| Formula | Symmetry | System | Functional | Remark | Average volume per atom [Å³/atom] | experimental value |
|---|---|---|---|---|---|---|
| B2 AlCo | Pm-3m | - | EAM (force field) | - | 13.1 | - |
| ZnMgSSe | R3m | - | PBEsol | - | 22.5 | - |
| AlPN2 | P3m1 | - | rev-vdW-DF2 | - | 12.5 | - |
| α-Pd3Nb | - | - | PBE | - | 15.6 | volume = 15.01 Å³/atom (diffraction) |
| ordered TiSi0.75Ge0.25 | Fmmm | uniaxially strained by -1.2% along [001] | MACE-MPA-0 (machine-learned potential) | - | 14.8 | - |
| ordered Hf0.5Ti0.5Ge | P21/m | - | PBE | - | 17.5 | - |
| zinc-blende GaN | F-43m | - | GFN1-xTB (tight binding) | - | 12.9 | GaN (P63mc): volume = 11.52 Å³/atom (diffraction) |
| PbTiO2S | Amm2 | at 4 GPa | LDA | - | 14.6 | - |
| Pb3Ge13 | P3m1 | at 1 GPa | PBE | - | 26.7 | - |
| Hf2ZrTi2N5 | Cm | -1.2% biaxial strain in the (010) plane | PBE | - | 10.8 | - |
| Ga3Y | Pm-3m | - | r²SCAN | - | 19.1 | - |
| Sc2Ge2Te5 | P-3m1 | +0.5% biaxial strain in the (11-20) plane | r2SCAN+rVV10 | - | 28.8 | - |
| CuInO | Cmme | - | SevenNet-0 (machine-learned potential) | doubtful: it relaxed to a cell whose proportions differ from the given one's by over 8% | 17.6 | - |
| SnPbCs2Br6 | Fm-3m | uniaxially strained by -0.8% along [001] | r²SCAN | - | 40.5 | - |
| Cu7Al2Ga2 | P-6m2 | +2% uniaxial strain along [1-100] | PET-MAD-S 1.6 (machine-learned potential) | - | 13.2 | - |
| Cd3ZnSeTe3 | R3m | - | Stillinger-Weber (force field) | - | 30.9 | - |